According to GGA-PBEsol, La2Ni2AsSb in Amm2 has a N(E) within ~0.4 eV of EF of 0.582 states/eV per atom and a maximum zone-centre phonon frequency ω_max of the modelled cell of 261.5 cm^-1.

According to r²SCAN, PdNiP in P-62m (keeping the PdNiAs lattice) has a ⟨dNN⟩ of 2.344 Å and a mean bond length between the P site and its 9 nearest neighbours of 2.521 Å.

According to HSE, HfZr3Zn2 in P4mm has an E_f of -0.20 eV/atom.

According to r²SCAN, NaScBi2O6 in R3 ((0001) in-plane biaxial strain of +1.5%) has a lattice strain perpendicular to the (0001) planes of -1.550 %.

According to PET-OMAD-S+D3(BJ) (machine-learned potential), MgZnSi2N4 in I-4 has an E_f of -1.19 eV/atom.

Experiment gives SiO2 (C2221) a volume of 15.08 Å³/atom (diffraction). At the r²SCAN level, silicon dioxide in C2221 shows a mean atomic volume of 14.9 Å^3/atom.

Experimentally, unstrained BaRuO3 (R-3m) has a volume of 13.78 Å³/atom (diffraction). According to r²SCAN+SOC, 9R-barium ruthenate in R-3m (uniaxially strained by -0.8% along [0001]) has a mean atomic volume of 13.7 Å^3/atom.

At the r²SCAN level, Mg3CdGe8 in R-3m shows a N(E) within ~0.4 eV of EF of 0.205 states/eV per atom.

At the r²SCAN level, SrCaO2 in I41/amd shows a CBM effective mass of 0.55 m0.

According to Stillinger-Weber (force field), ZnHgTe2 in P3m1 ((11-20) in-plane biaxial strain of -1.5%) has a lowest optical phonon frequency at Γ (imaginary shown as negative) of 29.18 cm^-1.

At the PET-OMat-S+D3(BJ) (machine-learned potential) level, In4NSbPAs in Cm (+1.5% uniaxial strain along [010]) shows a mean atomic volume of 25.4 Å^3/atom.

At the r²SCAN level, Li5H4F in C2/m shows a reciprocal of the direction-averaged inverse hole effective mass of 0.861 m0.

According to MACE-MPA-0 (machine-learned potential), Cu2GeS2Se in Imm2 has a bulk modulus K of 63 GPa.

At the r²SCAN level, Sr4PbO5 in I4 shows a CBM effective mass of 0.76 m0.

According to PET-MAD-S 1.6 (machine-learned potential), magnesium sesquicarbide in C2/m ((100) in-plane biaxial strain of +3%) (remark: without LO-TO splitting) has a highest phonon wavenumber at q = 0 (without LO–TO splitting) of 1736 cm^-1.

At the rev-vdW-DF2 level, CsAuZnTe2 in Cmme shows a mean atomic volume of 34.9 Å^3/atom.

At the HSEsol level, MgPt2Zn3 in Cmmm shows a N(E) within ~0.4 eV of EF of 0.259 states/eV per atom.

At the evGW0@r²SCAN level, NaPt2Se3 in R-3m shows a calculated VBM–CBM gap of 1.56 eV.

When Rb2SnCl6 (Fm-3m) is measured, the volume is 28.94 Å³/atom (diffraction). At the DFT-LDA level, rubidium hexachlorostannate in P-3m1 shows a mean atomic volume of 26.0 Å^3/atom.

At the r²SCAN level, BaCdCu2P2 in P-3m1 (on the lattice of BaMgCu2P2) shows a lowest optical phonon frequency at Γ (imaginary shown as negative) of 85.83 cm^-1.

Measurements on unstrained CuAlS2 (I-42d) find a volume of 18.38 Å³/atom (diffraction). According to MACE-MPA-0+D3(BJ) (machine-learned potential), copper aluminum sulfide in P63/mmc (uniaxially strained by +2.4% along [11-20]) has a mean atomic volume of 18.2 Å^3/atom.

At the r²SCAN level, MgZnO2 in P-6m2 (+3% biaxial strain in the (10-10) plane) shows a mean atomic volume of 11.4 Å^3/atom.

According to PET-OMat-S+D3(BJ) (machine-learned potential), Cd3ZnTe4 in Amm2 (remark: without LO-TO splitting) has a highest phonon wavenumber at q = 0 (without LO–TO splitting) of 166 cm^-1.

According to PET-OMat-S (machine-learned potential), La2PtPdP2 in P-6m2 (-2% biaxial strain in the (0001) plane) has an elastic strain energy of 11.28 meV/atom and an average in-plane normal stress (+ tensile, − compressive) of -4.121 GPa.